Simulation summary

| crystal | space group | case | theory | remark | result | measured |
|---|---|---|---|---|---|---|
| Mg3 Se1 Te2 | Immm | - | r2SCAN+SOC | - | calculated minimum direct band gap 1.025 eV | - |
| Ge2 Li4 N6 Sr3 | C2/m | - | LDA | - | heat of formation -1.04 eV per atom | - |
| scandium silver selenide ScAgSe₂ | R3m | - | r²SCAN | - | static relative permittivity 17.0 | - |
| beryllium peroxide | Pa3̄ | biaxial ε∥ = +2%, (001) plane | r2SCAN+D3(BJ)-ATM | - | strain energy Es 5.679 meV per atom; average in-plane stress (σxx + σyy)/2 (tensile > 0) 6.688 GPa | - |
| chalcopyrite AgGaSe2 | I-42d | at 1.5 GPa | HSE06 | - | average volume per atom 24.5 Å^3/atom | AgGaSe2 (I-42d) at ambient pressure: volume = 24.26 Å³/atom (diffraction) |
| Ba6InGaO10 | I-42m | - | SCAN+rVV10 | - | DOS within ~0.4 eV of EF 1.062 states/eV per atom | - |
| Br2 Cl1 Nb1 O1 | C2 | uniaxially strained by -2.4% along [100] | r2SCAN+D3(BJ) | - | cell parameter a 12.69 angstrom; b-axis length 3.904 angstrom; cell parameter along the c axis 11.21 angstrom; ρ 4.078 g/cm³; mean nearest-neighbour (NN) spacing 2.192 angstrom; shortest Nb–X distance (X in the first shell) 1.778 angstrom | - |
| Al3BP3As | Pmm2 | -1% biaxial strain in the (001) plane | LDA | - | calculated VBM–CBM gap 0.49 eV | - |
| SrAg2PbS4 | I-42m | -1.5% uniaxial strain along [100] | r2SCAN+SOC | - | DOS within ~0.2 eV of EF 0.546 states/eV per atom | - |
| ordered Hf₀.₅Zr₀.₅Zn | P4mm | - | PET-OMAD-S (machine-learned potential) | - | bulk modulus B 96 GPa | - |
| cesium zinc phosphide Cs₄ZnP₂ | R3̄m | - | r²SCAN | - | average volume per atom 43.2 Å^3/atom | - |
| HfCoGe2 | P4/nmm | - | PET-OMat-S (machine-learned potential) | - | heat of formation -0.49 eV per atom | - |
| manganese platinum nickel nitride MnPtNi₂N | P4/mmm | - | r²SCAN | doubtful | Voigt–Reuss–Hill shear modulus 88.63 GPa; Hill-averaged Young's modulus 232.6 GPa; c11 343.9 GPa; c12 138.6 GPa; c13 132.9 GPa; c33 363.5 GPa | - |
| ordered Ir₃Si₀.₅Ge₀.₅ | I4̄2m | - | vdW-DF3-opt2 | - | heat of formation -0.21 eV per atom | - |
| wurtzite indium antimonide | P6₃mc | [11̄00]–[0001] shear strain: +3.6% | PET-OMat-S (machine-learned potential) | without LO-TO splitting | top zone-centre optical mode 164 cm-1 | unstrained InSb (F-43m): highest zone-centre phonon = 184.8 cm⁻¹ |
| cadmium zinc telluride Cd₂Zn₅Te₇ | R3m | - | vdW-DF | - | calculated minimum direct band gap 0.573 eV | - |
| beryllium cadmium oxide BeCdO₂ | I4̄2d | at a pressure of 6 GPa | TPSSh | - | calculated minimum direct band gap 2.487 eV | - |
| silica | C2 | uniaxially strained by -1.5% along [100] | PBEsol | - | static relative permittivity 3.5 | unstrained SiO2 (amorphous, fused quartz): static permittivity = 3.9 (at 1 MHz) |
| LaGa₃Al intermetallic | I4mm | - | r²SCAN | - | ρλ along the c-axis 35.54 10⁻¹⁶ Ω m² | - |
| yttrium thallium tin iodide YTlSnI₆ | P312 | - | r²SCAN | without LO-TO splitting | top zone-centre optical mode 159 cm-1 | - |
| lead cadmium tin sulfide Pb₂CdSnS₄ | R3m | - | optB88-vdW | - | heat of formation -0.68 eV per atom | - |
| gold aluminum sulfide AuAlS₂ | R3̄m | - | r²SCAN | - | heat of formation -0.88 eV per atom | - |
| VPd₂Pt intermetallic | P4/mmm | - | LDA | without LO-TO splitting | top zone-centre optical mode 231 cm-1 | - |
| RbO | Cmce | - | r2SCAN+D3(BJ)-ATM | - | direction-averaged optical dielectric constant 2.617; n_avg (long-wavelength limit, mean over directions) 1.618 | - |